Computed values

BaSrNi2Si2 [P4mm] | DFT-PBEsol | density: 4.572 g/cc | average nearest-neighbor distance: 2.593 Å | unit-cell parameter a: 3.979 Å | c lattice constant: 9.142 Å | average of the 9 shortest interatomic distances from the Sr site: 3.269 Å
cubic Hf$_{3}$TaCN$_{3}$ [Pm-3m, No. 221] | DFT-r2SCAN | density: 13.93 g/cc | average nearest-neighbor distance: 2.256 Å | unit-cell parameter a: 4.512 Å | average of the 6 shortest interatomic distances from the Ta site: 2.256 Å
tetragonal LaYSe$_{2}$ [P4/mmm, No. 123] | DFT-PBEsol | density: 6.331 g/cc | average nearest-neighbor distance: 2.934 Å | avg. distance from La to its 6 NNs: 2.935 Å | avg. distance from Y to its 6 NNs: 2.935 Å
monoclinic BaSrCa$_{3}$O$_{5}$ [Cm, No. 8] | DFT-r2SCAN | density: 4.431 g/cc | average nearest-neighbor distance: 2.399 Å | unit-cell parameter a: 11.86 Å | unit-cell parameter b: 3.525 Å | c lattice constant: 8.751 Å | angle between the a and c axes of the conventional cell: 119.4 °
hexagonal Nd$_{2}$AuZnSi$_{2}$ [P-6m2, No. 187] | DFT-PBEsol | density: 7.948 g/cc | average nearest-neighbor distance: 2.691 Å | unit-cell parameter a: 4.251 Å | c lattice constant: 8.102 Å | average of the 12 shortest interatomic distances from the Nd site: 3.182 Å
MgCdSeS [Pc] | DFT-r2SCAN | density: 4.130 g/cc | average nearest-neighbor distance: 2.515 Å | unit-cell parameter a: 3.987 Å | unit-cell parameter b: 7.590 Å | c lattice constant: 7.261 Å | angle between the a and c axes of the conventional cell: 115.0 °
Hf2MoNi [P4/mmm] | DFT-r2SCAN | density: 12.48 g/cc | average nearest-neighbor distance: 2.803 Å | unit-cell parameter a: 3.271 Å | c lattice constant: 6.362 Å | average of the 14 shortest interatomic distances from the Ni site: 2.988 Å
trigonal Ca$_{3}$Al$_{3}$Si$_{2}$TaO$_{14}$ [P321, No. 150] | DFT-HSE06 | density: 4.006 g/cc | average nearest-neighbor distance: 1.790 Å | unit-cell parameter a: 8.033 Å | c lattice constant: 4.913 Å | avg. distance from Al to its 4 NNs: 1.769 Å [experimental value: density = 4.04 g/cm³ (langasite type, single crystal, 298 K)]
HfZrTiSe6 [Cm] | r2SCAN+D3(BJ) | density: 6.016 g/cc | average nearest-neighbor distance: 2.611 Å | unit-cell parameter a: 13.86 Å | unit-cell parameter b: 3.700 Å | c lattice constant: 8.876 Å | angle between the a and c axes of the conventional cell: 106.3 °
InAlGa2Sb3As [Pm] | DFT-r2SCAN | density: 5.162 g/cc | average nearest-neighbor distance: 2.620 Å | unit-cell parameter a: 7.525 Å | unit-cell parameter b: 4.345 Å | c lattice constant: 7.525 Å | angle between the a and c axes of the conventional cell: 109.4 °
monoclinic NaAlSnTe$_{2}$Se$_{2}$ [C2, No. 5] | DFT-r2SCAN | density: 4.133 g/cc | average nearest-neighbor distance: 2.554 Å | unit-cell parameter a: 9.566 Å | unit-cell parameter b: 10.23 Å | c lattice constant: 6.489 Å | angle between the a and c axes of the conventional cell: 132.6 °
tetragonal K$_{2}$GaF$_{5}$ [P4/mmm, No. 123] | DFT-r2SCAN | density: 2.994 g/cc | average nearest-neighbor distance: 2.120 Å | unit-cell parameter a: 5.914 Å | c lattice constant: 3.852 Å | average of the 6 shortest interatomic distances from the Ga site: 1.886 Å
tetragonal BeCuGe$_{2}$As$_{4}$ [I-42m, No. 121] | DFT-r2SCAN | density: 5.247 g/cc | average nearest-neighbor distance: 2.313 Å | unit-cell parameter a: 5.429 Å | c lattice constant: 11.11 Å | average of the 4 shortest interatomic distances from the Cu site: 2.347 Å
tetragonal TlCuS [P4/nmm, No. 129] | r2SCAN+rVV10 | density: 8.112 g/cc | average nearest-neighbor distance: 2.616 Å | unit-cell parameter a: 3.855 Å | c lattice constant: 8.264 Å | average of the 4 shortest interatomic distances from the S site: 2.389 Å [experimental value: a = 3.922, c = 8.123 Å (X-ray diffraction)]
trigonal SrPbTeO$_{6}$ [P312, No. 149] | DFT-r2SCAN | density: 6.269 g/cc | average nearest-neighbor distance: 2.034 Å | unit-cell parameter a: 5.460 Å | c lattice constant: 5.318 Å | average of the 6 shortest interatomic distances from the Pb site: 2.173 Å
tetragonal FeCd$_{3}$Se$_{4}$ [P-42m, No. 111] | DFT-PBEsol | density: 5.602 g/cc | average nearest-neighbor distance: 2.492 Å | unit-cell parameter a: 5.950 Å | c lattice constant: 5.936 Å | average of the 4 shortest interatomic distances from the Fe site: 2.407 Å
monoclinic SrBrI [C2/m, No. 12] | r2SCAN+rVV10 | density: 3.949 g/cc | average nearest-neighbor distance: 3.125 Å | unit-cell parameter a: 15.13 Å | unit-cell parameter b: 4.662 Å | c lattice constant: 8.016 Å | angle between the a and c axes of the conventional cell: 118.8 °
Rh2As2SeS [Pm] | DFT-r2SCAN | density: 7.351 g/cc | average nearest-neighbor distance: 2.393 Å | avg. distance from S to its 4 NNs: 2.429 Å | avg. distance from Se to its 4 NNs: 2.472 Å
tetragonal SrCdIn$_{2}$Sn [I4mm, No. 107] | DFT-r2SCAN | density: 6.302 g/cc | average nearest-neighbor distance: 2.998 Å | unit-cell parameter a: 4.891 Å | c lattice constant: 12.08 Å | average of the 5 shortest interatomic distances from the Cd site: 2.860 Å
hexagonal HfZrSnC [P6$_{3}$mc, No. 186] | DFT-r2SCAN | density: 9.394 g/cc | average nearest-neighbor distance: 2.485 Å | unit-cell parameter a: 3.355 Å | c lattice constant: 14.53 Å | average of the 3 shortest interatomic distances from the Hf site: 2.273 Å
TaO [R-3m] | DFT-r2SCAN | density: 14.80 g/cc | average nearest-neighbor distance: 2.291 Å | unit-cell parameter a: 2.806 Å | c lattice constant: 9.721 Å | average of the 6 shortest interatomic distances from the Ta site: 2.291 Å
monoclinic Ba$_{3}$In$_{2}$As$_{4}$ [C2/c, No. 15] | DFT-r2SCAN | density: 5.318 g/cc | average nearest-neighbor distance: 2.863 Å | unit-cell parameter a: 14.40 Å | unit-cell parameter b: 11.19 Å | c lattice constant: 7.294 Å | angle between the a and c axes of the conventional cell: 90.10 °
orthorhombic Ag$_{2}$SnS$_{2}$Te [Cmc2$_{1}$, No. 36] | DFT-r2SCAN | density: 5.338 g/cc | average nearest-neighbor distance: 2.511 Å | unit-cell parameter a: 12.46 Å | unit-cell parameter b: 7.387 Å | c lattice constant: 7.116 Å | avg. distance from S to its 4 NNs: 2.512 Å
cubic Ba$_{2}$GaSbO$_{6}$ [Fm-3m, No. 225] | DFT-r2SCAN | density: 7.123 g/cc | average nearest-neighbor distance: 2.176 Å | unit-cell parameter a: 8.063 Å | average of the 6 shortest interatomic distances from the Ga site: 2.027 Å